Within r²SCAN+rVV10, P4N4Br8 in P42/n is found to have a ⟨V_Bader⟩(P) of 6.6 Å³, a ⟨V_Bader⟩(N) of 18.7 Å³ and a ⟨V_Bader⟩(Br) of 35.5 Å³.

Within r2SCAN, SmPtSn in Pnma, no. 62 is found to have a resistivity × MFP, worst axis of 30.0 ×10⁻¹⁶ Ω m².

CaIrZnGe₂ in I-4m2, no. 119 was studied in r2SCAN, where its resistivity × MFP, worst axis equals 19.7 ×10⁻¹⁶ Ω m².

CrTe₂I in C2/m, no. 12 was studied in r²SCAN+rVV10 shifted to the HSE06 gap, where its index of refraction at 44° to the a-axis for a wavelength of 589 nm equals 3.02, its n(589 nm) at 33° from c equals 3.40 and its n (E ∥ b, λ = 589 nm) equals 4.08.

Within r2SCAN, Pd8PtIn2 in C2/m is found to have a resistivity × MFP, worst axis of 18.4 ×10⁻¹⁶ Ω m².

Within r²SCAN+rVV10 shifted to the HSE06 gap, Ba₄Bi₂O in I4mm, no. 107 is found to have a theoretical absorption onset relative to the band gap of 0.03 eV, an absorption threshold for vertical transitions at α = 10 μm⁻¹ of 1.95 eV, an α at 589 nm (direct transitions only) of 16 per μm and an ideal solar cell efficiency for a 0.5 μm thick absorber with direct absorption only of 30.9 %.

Within r2SCAN, La5Cu4AuAl15 in I4mm is found to have a density of states at the Fermi level with spin-orbit coupling of 0.26 per eV per atom.

2H-molybdenum(IV) sulfide was studied in r²SCAN+rVV10, where its m* of holes parallel to the (001) plane equals 0.77 m₀ and its m*h,∥c equals 0.80 m₀. In the lab, MoS2 (P63/mmc) shows a hole mass of 0.8 m_e (2H, in the basal plane, 20 K, ARPES).

Ho₃Si₃O₁₀F in P2₁/c, no. 14 was studied in r2SCAN, where its occupation n_2p per F atom equals 5.5 and its centroid of the occupied F 2p PDOS (E_VBM = 0) equals -3.76 eV.

PuP2O7 in Pa-3 was studied in r²SCAN+U, where its m(Pu) equals 3.56 μ_B.

Within r2SCAN, LiCe₄Ge₄ in Pnma, no. 62 is found to have an occupation n_4p per Ge atom of 2.9 and a centroid of the occupied Ge 4p PDOS (EF = 0) of -2.00 eV.

Within r2SCAN, FeNiAl₂ in P4/mmm, no. 123 is found to have a Vzz(Al) of -0.96 ×10²¹ V/m², a ηQ(Al) of 0.98, an Al NQCC (absolute value) of 3.41 MHz and a frequency of the uppermost Al NQR line of 0.905 MHz.

Within r2SCAN, SrCo₃As₂ in P-1, no. 2 is found to have a formation enthalpy of -0.4 eV/atom.

Ca₂ScWO₆ in C2/m, no. 12 was studied in r²SCAN+U, where its occupation n_3d per Sc atom equals 1.2, its centroid of the occupied Sc 3d PDOS (E_VBM = 0) equals -4.75 eV, its occupation n_5d per W atom equals 3.3, its centroid of the occupied W 5d PDOS (E_VBM = 0) equals -5.41 eV, its occupation n_2p per O atom equals 5.1 and its centroid of the occupied O 2p PDOS (E_VBM = 0) equals -4.24 eV.

CaFeF₄ in C2/c, no. 15 was studied in HSE06, where its theoretical direct gap Eg^dir equals 3.99 eV.

Within r2SCAN, C15 TiCo₂ is found to have an abs. cross section per particle volume (small sphere in water, 400–700 nm) of 11 μm²/μm³ and an abs. cross section per particle volume (small sphere in water, 700–1350 nm) of 3.6 μm²/μm³.

CaWB₃ in P2₁/m, no. 11 was studied in r2SCAN, where its resistivity × MFP, worst axis equals 31.7 ×10⁻¹⁶ Ω m².

Within r²SCAN+rVV10, MoO₂F₂ (molybdenum dioxydifluoride) in Cmcm, no. 63 is found to have a CBM effective mass of 1.00 m₀.

Li2FeP2O7 in P21 was studied in r²SCAN+U, where its hull distance equals 13 meV per atom and its ρ equals 2.92 g/cc.

Within HSE06, FeNiCu2 in P4mm is found to have a theoretical electronic band gap of 0.0 eV.

Y₂Pd₃PtAl₄ in P-4m2, no. 115 was studied in r2SCAN, where its unscreened Drude plasma energy equals 5.01 eV, its minimum unscreened ħω_p over polarizations equals 4.11 eV, its lowest plasmon energy equals 14.08 eV, its negative of the ratio of the real to the imaginary part of the permittivity at 633 nm equals 1.2, its solar-weighted absorptance of an optically thick sample equals 32 % and its visible transmittance T_vis at a film thickness of 10 nm equals 46 %.

Within r2SCAN, Zr2Ru5Si2Sb in P4/mbm is found to have a plasma energy ħω_p of 2.51 eV, an RMS Fermi velocity of 3.38 ×10⁵ m/s, a ρλ of 31.8 ×10⁻¹⁶ Ω m², a smallest intraband plasma frequency of 1.58 eV, a Drude plasma energy (maximum over directions) of 3.73 eV and a resistivity–mean free path product along the best axis of 14.8 ×10⁻¹⁶ Ω m².

Within HSE06, Na₃RhF₆ in P2₁/c, no. 14 is found to have a theoretical direct gap Eg^dir of 4.68 eV and a theoretical Eg (with SOC) of 4.61 eV.

Within r2SCAN, Pd₄CuAu₄ in I4/mmm, no. 139 is found to have a DOS at EF of 0.53 per eV per atom.

Within r²SCAN+rVV10, WOF4 in I4 is found to have a second-order elastic constant C11 of 27.7 GPa, a second-order elastic constant C12 of 13.4 GPa, a second-order elastic constant C13 of 11.4 GPa, a second-order elastic constant C33 of 128 GPa, a second-order elastic constant C44 of 19.8 GPa and a second-order elastic constant C66 of 18.2 GPa.

CaIr3B2 in P6/mmm was studied in r2SCAN, where its DOS at EF equals 0.16 per eV per atom.

Within r2SCAN, CuZnF₅ in C2/c, no. 15 is found to have a formation enthalpy of -2.0 eV/atom.

MgRh₂ZnGa₂ in P-3m1, no. 164 was studied in r2SCAN, where its nearest-neighbour bond length d(Rh–Ga) equals 2.54 Å and its nearest-neighbour bond length d(Mg–Zn) equals 2.67 Å.

Within r2SCAN, LaCo₂Al₅ in Immm, no. 71 is found to have a nearest-neighbour bond length d(Co–Al) of 2.26 Å and a nearest-neighbour bond length d(La–Co) of 3.25 Å.

Within r²SCAN+rVV10, Fe2SeS in P4mm is found to have a linear pressure coefficient of Eg of -70.2 meV/GPa, a theoretical band-gap deformation potential dE_g/d ln V of 1.79 eV, a theoretical direct-gap volume deformation potential aV of 1.37 eV, a d(log moment)/d(log volume) of 0.20 and a bulk modulus of elasticity of 25.6 GPa.

Within r2SCAN, CaRu2SiAs in I4mm is found to have a mean imaginary dielectric constant ε₂ due to interband transitions at wavelengths of 800 to 2500 nm of 16.

LiIn₂AsSe₂ in I-4m2, no. 119 was studied in r²SCAN+rVV10 shifted to the HSE06 gap, where its theoretical absorption onset relative to the band gap equals 0.06 eV, its absorption threshold for vertical transitions at α = 10 μm⁻¹ equals 2.67 eV, its α at 589 nm (direct transitions only) equals 4.8 per μm and its ideal solar cell efficiency for a 0.5 μm thick absorber with direct absorption only equals 29.5 %.